formula & space group & case & theory & remark & magnetic moment per atom [μB/atom] & experiment \\
\hline
Y$_{2}$FeAlO$_{6}$ & Fm-3m & at 20 GPa & PBE & - & 0.10 & - \\
Fe$_{2}$Co$_{5}$Pt$_{3}$ & P3m1 & - & r²SCAN & - & 1.56 & - \\
MnSiP & Cmce & - & PBE & - & 0.00 & - \\
Ca$_{3}$VO$_{4}$ & Pm-3m & - & r²SCAN & - & 0.00 & - \\
MnGeP$_{3}$ & Pnma & - & PBE & - & 0.00 & - \\
WTi$_{3}$O$_{8}$ & Cmmm & - & HSEsol & - & 0.17 & - \\
Ni$_{2}$AuAg & C2/m & spins alternating (010) planes & r2SCAN+rVV10 & - & 0.00 & - \\
GdPd3 & Pm-3m & +1.6% biaxial strain in the (110) plane & r²SCAN & - & 1.81 & unstrained GdPd3 (cubic AuCu3 type, Pm-3m): saturation moment per atom 1.75 μB (1.8 K, isothermal magnetisation) \\
NaCoF4 & Cmmm & -0.5% biaxial strain in the (001) plane & PBEsol & - & 0.67 & - \\
KLaFeTaO$_{6}$ & F-43m & - & PBE & - & 0.10 & - \\
LiFeP2O7 & P21 & - & mBJ & not the ground state & 0.45 & - \\
Co$_{5}$Pt$_{2}$Cu & P3m1 & +1.5% biaxial strain in the (0001) plane & PBEsol & - & 1.11 & - \\